Calculated properties

Q: What does r2SCAN give for Pd$_{8}$Zn$_{2}$P (space group C2/m, No. 12)?
A: The density ρ is 10.36 g/cm³, the average distance from each atom to its closest neighbor is 2.458 angstrom, the length of lattice vector a is 14.25 angstrom, the b lattice parameter is 4.368 angstrom, the unit cell dimension c is 5.589 angstrom and the cell angle beta (conventional cell) is 111.1 °.

Q: What does LDA give for Ru$_{3}$Ni (space group P4/mmm, No. 123)?
A: The ΔE$_{f}$ is 0.16 eV atom⁻¹.

Q: What does PBEsol give for NaC$_{9}$H$_{7}$O$_{7}$ (space group P$\bar{1}$, No. 2) (-0.5% uniaxial strain along [001])?
A: The average volume per atom is 10.1 Å³/atom.
Measurements on unstrained NaC9H7O7 (P-1) find a volume of 10.08 Å³/atom (296 K, diffraction).

Q: What does r2SCAN give for VMo$_{3}$ (space group Fm$\bar{3}$m, No. 225)?
A: The density of electronic states g(E) within roughly 0.2 eV on either side of the Fermi level is 0.504 states/eV per atom and the Fermi velocity averaged over the Fermi surface is 6.746 10⁵ m/s.